| formula | symmetry | system | functional | volume [Å³/atom] | expt. |
|---|---|---|---|---|---|
| MoNbSe4 | P-6m2 | -1.6% biaxial strain in the (0001) plane | GFN1-xTB (tight binding) | 18.3 | - |
| HfZrO4 | I41/a | - | r2SCAN meta-GGA | 11.1 | - |
| InCo2Sb | P21, no. 4 | - | GGA-PBE | 16.7 | - |
| CsCoNb2O7 | Pmc21 | - | PBE+U | 14.3 | - |
| Al | Fm-3m | - | GGA-PBEsol | 16.2 | volume 16.60 Å³/atom (diffraction) |
| Mo2WHfN4 | C2/m, no. 12 | (001) biaxial strain, ε = +3% | SevenNet-l3i5 (machine-learned potential) | 11.1 | - |
| LiCuO | I4/mmm | - | PBE+D3(BJ) | 11.1 | volume 11.50 Å³/atom (diffraction) |
| PbCaO2 | Pmma, no. 51 | - | GGA-PBEsol | 15.9 | - |
| Ge5C3 | P-43m, no. 215 | -2% uniaxial deformation along [001] | GFN1-xTB (tight binding) | 15.2 | - |
| Al2In3P3As2 | Cm, no. 8 | (001) biaxial strain, ε = +0.75% | GGA-PBEsol | 24.4 | - |
| caesium dichloroiodide | R-3m, no. 166 | - | GGA-PBEsol | 34.3 | volume 35.27 Å³/atom (diffraction) |
| Nb3TiN4 | P-6m2 | -2% biaxial strain in the (0001) plane | PET-MAD-S 1.6 (machine-learned potential) | 10.3 | - |
| IrCuF8 | Imm2 | -1.5% uniaxial strain along [100] | GGA-PBEsol | 13.2 | - |
| Dion–Jacobson layered perovskite Nb2LaCsO7 | - | +0.75% uniaxial deformation along [001] | MACE-MPA-0 (machine-learned potential) | 16.3 | unstrained Nb2LaCsO7 (P4/mmm): volume 15.49 Å³/atom (296 K, diffraction) |
| Sc2InGaN4 | P21/m | -2.4% biaxial strain in the (001) plane | GGA-PBEsol | 10.7 | - |
| rutile hafnia | - | - | PET-OMAD-S (machine-learned potential) | 12.4 | HfO2 (P21/c): volume 11.53 Å³/atom (diffraction) |
| WTi | R-3m, no. 166 | - | PET-OMat-S (machine-learned potential) | 16.6 | - |
| PdMn3N antiperovskite | - | ISPIN = 1 | GGA-PBEsol | 10.4 | PdMn3N (Pm-3m): volume 12.60 Å³/atom (diffraction) |
| zinc-blende NbN | F-43m | - | GGA-PBE | 13.5 | NbN (Fm-3m): volume 10.57 Å³/atom (diffraction) |
| ordered Sc0.75Al0.25N | I4/mmm, no. 139 | (001) biaxial strain, ε = -0.5% | r2SCAN meta-GGA | 10.7 | - |
| titanium | Fm-3m, no. 225 | - | DFT-LDA | 16.0 | Ti (P63/mmc): volume 17.66 Å³/atom (diffraction) |
| hexagonal rhodium monoboride | - | - | WC | 10.0 | - |
| CsCl-type CoSi | Pm-3m | at 1.5 GPa | MACE-MPA-0 (machine-learned potential) | 10.3 | - |
| titanium mononitride | - | +1.5% uniaxial deformation along [111] | rev-vdW-DF2 | 9.6 | unstrained TiN (Fm-3m): volume 9.51 Å³/atom (diffraction) |